We ran PET-MAD-S 1.6 (machine-learned potential) on a (110)-oriented surface of TiS₂ (titanium disulphide) (I-42d) (9.5 Å slab) and found that its γ_surf is 0.09 J/m^2.
We ran DFT (LDA) on the bcc molybdenum (111) surface (10.0 Å slab) (remark: doubtful: it includes the strain energy of another functional's geometry) and found that its γ_surf is 3.54 J/m^2. When Mo (bcc, Im-3m) is measured, the mean surface energy is 2.2 J/m².
When H₄HfTi (R-3m) is calculated with PET-MAD-S 1.6 (machine-learned potential), the atomic volume is 8.0 Å³/atom.
We ran DFT (PBE) on a neutral O vacancy (site 2 of 3) in NaTiSi2O6 (C2/c) (40-atom cell) and found that its computed width of the largest electronic gap close to EF is 1.515 eV and its computed HOMO-LUMO gap is 0.256 eV.
We ran PBE+D3(BJ) on an ultrathin sheet of In₆SSe₃Te₂ (Cm) (1L) and found that its E_f is -0.36 eV atom⁻¹.
We ran DFT (PBE) on a neutral Ge monovacancy (site 1 of 2) in GeN₄Si₂ (Pm) (simulation box of 28 atoms) and found that its mean radial displacement of the defect's first coordination shell (positive outward) is 0.013 angstrom and its maximum atomic displacement in the host lattice is 0.214 angstrom.
We ran DFT (LDA) on an As dopant on a S site (next to 1 Pt and 2 Sn) in PtS₄Sn (P2/m) (12.5% arsenic, -2.25% biaxial epitaxial strain on (001), i.e. {10-10} referred to the hexagonal parent cell) and found that its computed HOMO-LUMO gap is 0.000 eV.
When an ultrathin sheet of SSeSn (P6₃mc) (1L) is calculated with rev-vdW-DF2 (remark: doubtful), the ionization potential is 6.56 eV.
We ran PBEsol+D3(BJ) on Cs3P2Br4Cl5 (P1) (remark: doubtful: it includes the strain energy of another functional's geometry) and found that its mixing energy relative to Cs₃P₂Cl₉ and Cs₃P₂Br₉ in the P-3m1 structure is 7.394 meV atom⁻¹.
When GaInSb₂ (Cm) is calculated with DFT (r2SCAN), the density of states within about 0.2 eV of the Fermi energy is 0.348 states/eV per atom.
We ran DFT (PBE) on Al₂CTe (R3m) and found that its E_f is 0.03 eV atom⁻¹.
We ran DFT (PBEsol) on GeO₄Sn (Cmmm) and found that its E_f is -1.72 eV atom⁻¹.
We ran PBEsol+D3(BJ) on F₆LiMg₂Na (Amm2) (remark: doubtful) and found that its direction-averaged hole mass mh (harmonic mean) is 2.207 m_e.
When ReS₄Sn (P-6m2) is calculated with PBE+D3(BJ), the lattice parameter a is 3.412 angstrom and the c is 11.65 angstrom.
When Ge₇Si₄Sn (P3m1) is calculated with GFN1-xTB (tight binding), the compression modulus is 72 GPa.
We ran DFT (LDA) on a neutral Cl monovacancy in beta-thorium chloride (simulation box of 30 atoms) and found that its net spin magnetic moment per cell is 0.997 μB and its highest spin magnetic moment among all atomic sites is 0.276 μB.
When a neutral Ga monovacancy (site 2 of 3) in AlGa₃N₄ (P3m1) (vs. pure elements, 32 atoms/cell) is calculated with WC (remark: doubtful: it includes the strain energy of another functional's geometry), the formation enthalpy is 7.48 eV.
We ran DFT (PBEsol) on a neutral O monovacancy (next to 1 Ge and 2 Si) in GeO₄Si (Cmmm) (24-atom supercell at +2% (001) epitaxial strain, {001} in tetragonal indexing) and found that its mean radial displacement of the defect's first coordination shell (positive outward) is -0.183 angstrom and its maximum atomic displacement in the host lattice is 0.729 angstrom.
When an ultrathin sheet of MoSeTe (C2/m) (1L) is calculated with r2SCAN+D3(BJ), the E_f is -0.43 eV atom⁻¹.
When an In dopant on a Sn site in O₄SiSn (Cmmm) (1/8 substitution) is calculated with DFT (PBEsol), the lattice parameter a is 6.287 angstrom, the b-axis lattice constant is 6.466 angstrom, the c is 2.951 angstrom, the average bond length at the dopant site (6 nearest neighbors) is 2.100 angstrom and the relative change in volume per atom is 0.712 %.
We ran PBE+D3(BJ) on a sheet of NbSe2 (P63/mmc) (4 layers) and found that its vacuum work function is 5.59 eV. As measured, NbSe2 (P63/mmc) has a work function of 5.9 eV.
We ran DFT (PBEsol) on the anatase hafnium(IV) oxide (001) surface (13.1 Å slab) and found that its electron affinity is 2.44 eV. Measurements on HfO2 (phase not stated) find an electron affinity of 2.7 eV.
When δ-AuSn (P6₃/mmc) is calculated with DFT (PBE), the atomic volume is 23.9 Å³/atom. Experiment gives it a volume of 22.35 Å³/atom (diffraction).
We ran PBE+D3 on an ultrathin sheet of Sb₂S₃ (diantimony trisulfide) (R-3m) (2 ML) and found that its direction-averaged hole mass mh (harmonic mean) is 0.708 m_e.
When an ultrathin sheet of ClINi (R3m) (2 ML) is calculated with PBE+D3(BJ) (remark: doubtful), the vacuum work function is 4.66 eV.
We ran PET-MAD-S 1.6 (machine-learned potential) on a neutral Hg monovacancy in HgSe (mercury(II) selenide) (I-4m2) (biaxially strained by -0.75% in the (001) plane, supercell of 32 atoms, selenium-rich) and found that its formation enthalpy is 1.25 eV.
When the (010) surface of Zn4SSeTe2 (Cm) (10.4 Å film) is calculated with HSE06@PBE, the computed bandgap energy is 2.59 eV.
We ran RPBE on neutral interstitial Li in C₇Ge (P-43m) (in the germanium-rich limit, using a cell of 32 atoms) (remark: doubtful: it includes the strain energy of another functional's geometry) and found that its formation enthalpy is 6.53 eV.
When C substituting for N (next to 6 W) in TaW2Mo2N5 (P-6m2) (20% C) is calculated with DFT (PBEsol), the density of states within about 0.4 eV of the Fermi energy is 0.433 states/eV per atom.
We ran PBE+D3(BJ) on BiSbSe3 (R3m) and found that its compression modulus is 41 GPa.
When a neutral Zr monovacancy (site 2 of 3) in N₄NbZr₃ (I4/mmm) (simulation box of 32 atoms) is calculated with DFT (PBE), the density of states within about 0.4 eV of the Fermi energy is 0.402 states/eV per atom.
When cubic Laves phase SrPd2 (Fd-3m) is calculated with DFT (r2SCAN), the density of states within about 0.4 eV of the Fermi energy is 0.395 states/eV per atom.